Calculated properties

According to DFT-r2SCAN, Pd<sub>2</sub>BiTe (P-6m2, No. 187) has a volume of 22.2 Å3/atom. According to DFT-r2SCAN, Li<sub>5</sub>NbO<sub>5</sub> (C2/m, No. 12) has a volume of 9.7 Å3/atom. According to DFT-r2SCAN, rock-salt PrN (Fm-3m, No. 225) has a volume of 17.7 Å3/atom. As measured, it has a volume of 18.63 Å³/atom (diffraction). At the r²SCAN+rVV10 level, V<sub>5</sub>GaC<sub>2</sub> (Immm, No. 71) shows a volume of 11.2 Å3/atom. According to r²SCAN+rVV10, NaSnS2 (R-3m) has a volume of 21.6 Å3/atom. According to r²SCAN0, BaZnGaF7 (P21/c) has a volume of 12.9 Å3/atom. In the lab, it shows a volume of 13.11 Å³/atom (295 K, diffraction). At the DFT-HSE06 level, KNdW<sub>2</sub>O<sub>8</sub> (C2/m, No. 12) shows a volume of 14.0 Å3/atom. In the lab, KNdW2O8 (C2/m) shows a volume of 13.91 Å³/atom (diffraction). At the DFT-r2SCAN level, Th<sub>2</sub>Mn<sub>2</sub>C<sub>3</sub> (C2/m, No. 12) shows a volume of 14.9 Å3/atom. According to r²SCAN+rVV10, Te<sub>2</sub>Se<sub>3</sub>Br (P-1, No. 2) has a volume of 31.7 Å3/atom. At the DFT-r2SCAN level, BaPd<sub>2</sub>In<sub>3</sub> (P6/mmm, No. 191) shows a volume of 23.9 Å3/atom. According to DFT-r2SCAN, CaCu5-type YFe<sub>5</sub> has a volume of 14.9 Å3/atom. As measured, YFe5 (P6/mmm) has a volume of 13.90 Å³/atom (diffraction). At the DFT-r2SCAN level, wittichenite BiCu<sub>3</sub>S<sub>3</sub> shows a volume of 19.2 Å3/atom. Experiment gives it a volume of 19.26 Å³/atom (diffraction). At the DFT-r2SCAN level, AgPS3 (C2/m) shows a volume of 22.3 Å3/atom. In the lab, it shows a volume of 21.13 Å³/atom (diffraction). According to DFT-r2SCAN, Fe<sub>13</sub>Ga<sub>3</sub> (Amm2, No. 38) has a volume of 12.1 Å3/atom. According to DFT-HSE06, Ca<sub>2</sub>TiO<sub>4</sub> (Pbca, No. 61) has a volume of 12.3 Å3/atom. At the DFT-r2SCAN level, Na2US3 (C2/m) shows a volume of 23.2 Å3/atom. According to DFT-HSE06, Na2CuFeO4 (P2/m) has a volume of 10.3 Å3/atom. According to DFT-r2SCAN, SrGa<sub>12</sub>O<sub>19</sub> (P6<sub>3</sub>mc, No. 186) has a volume of 10.4 Å3/atom. At the DFT-r2SCAN level, Y<sub>2</sub>Ir<sub>2</sub>In (P4/mbm, No. 127) shows a volume of 21.5 Å3/atom. According to HSE06+D3, stannite Cu2CdSiTe4 (I-42m) has a volume of 26.8 Å3/atom. According to DFT-r2SCAN, AcPtAl3 (I4mm) has a volume of 21.4 Å3/atom. According to DFT-r2SCAN, Ca<sub>2</sub>Rh<sub>3</sub>Ga (R-3m, No. 166) has a volume of 17.7 Å3/atom. At the DFT-r2SCAN level, Zr<sub>2</sub>Be<sub>2</sub>Hg (P4/mbm, No. 127) shows a volume of 16.3 Å3/atom. According to DFT-HSE06, LuPaO<sub>4</sub> (P4/mmm, No. 123) has a volume of 12.5 Å3/atom. At the r²SCAN+rVV10 level, InTe3 (Cmcm) shows a volume of 30.7 Å3/atom. At the DFT-r2SCAN level, MgPt<sub>3</sub>Ga<sub>3</sub> (R-3, No. 148) shows a volume of 16.3 Å3/atom. At the DFT-r2SCAN level, Y2ZrN3 (Immm) shows a volume of 13.6 Å3/atom. According to DFT-r2SCAN, Nb4Re2N (Fd-3m) has a volume of 15.3 Å3/atom. At the DFT-r2SCAN level, SrGe(BO3)2 (R-3) shows a volume of 10.8 Å3/atom. According to DFT-r2SCAN, SrGeN (P4/nmm, No. 129) has a volume of 18.6 Å3/atom. According to DFT-r2SCAN, Mg<sub>2</sub>CdZn<sub>2</sub>Te<sub>5</sub> (C2, No. 5) has a volume of 31.9 Å3/atom. At the r²SCAN+rVV10 level, Ge3AsP2 (C2/m) shows a volume of 22.2 Å3/atom.